Calculated properties

Compound	Symmetry	System	Functional	Atomic volume [Å3/atom]	experiment
barium zinc oxide (Ba2ZnO3)	Immm	-	DFT (r2SCAN)	18	Ba2ZnO3 (C2/c): volume 17.36 Å³/atom (diffraction)
PtZn2Ga	P63/mmc	-	hybrid DFT (HSE06)	16	-
Sb3AlAs4	P3m1	-	DFT-PBEsol	30	-
intermetallic Zr2Zn	I4/mmm	-	hybrid DFT (HSE06)	21	-
barium scandium tungsten oxide (Ba3Sc2WO9)	P-3m1	-	PET-OMat-S+D3(BJ) (machine-learned potential)	14	-
intermetallic MoPd3	P63/mmc	-	DFT-PBEsol	15	-
Ga3AlP2Sb2	P3m1	-1% uniaxial strain along [11-20]	hybrid DFT (HSE06)	24	-
Bi2O2Se	I4/mmm	-	MACE-MPA-0 (machine-learned potential)	19	volume 18.49 Å³/atom (diffraction)
lead tin telluride (Pb7SnTe8)	Fm-3m	-	hybrid DFT (HSE06)	34	-
Nb10GaGe	C2/m	-	vdW-DF2	19	-
strontium bismuth tin oxide (SrBi2SnO6)	R3	-	MACE-MPA-0 (machine-learned potential)	16	-
CdSnAsSb	R3m	+4.5% uniaxial strain along [0001]	PBEsol+D3(BJ)	31	-